crystal  space group  system  functional  result  experiment
Ba3Sr3As2PBr3  Cm  +3.6% biaxial strain in the (010) plane, other dimensions held  MS2  computed energy band gap 1.7 eV  -
ZnV2O6  C2  +1.8% shear strain between [010] and [001]  HSE06  computed direct band gap 4.185 eV  unstrained ZnV2O6 (C2/m): smallest direct gap 2.6 eV (powder, diffuse reflectance)
In2Sc3N5  C2/m  -  PBEsol  average volume per atom 12 Å3/atom  -
KAgAsCl6  #5  -  r2SCAN+SOC  heat of formation -1.0 eV/atom  -
Be3CdTe4  #215  -  PBEsol  wavenumber of the lowest-lying optical phonon at the Brillouin zone centre (negative if imaginary) 62.21 1/cm; lattice thermal conductivity (κ_xx + κ_yy + κ_zz)/3 at 300 K 11.77 W/m·K; orientation-averaged phonon thermal conductivity at 300 K for isotopically pure material 12.50 W/m·K  -
ordered BeTe0.5S0.5  #10  -  HSE06+D3  average volume per atom 20 Å3/atom  -
V3Mo5  #123  -  HSE06  average volume per atom 14 Å3/atom  -
Ba2MgS3  P-3m1  -  r2SCAN0+SOC  average volume per atom 27 Å3/atom  -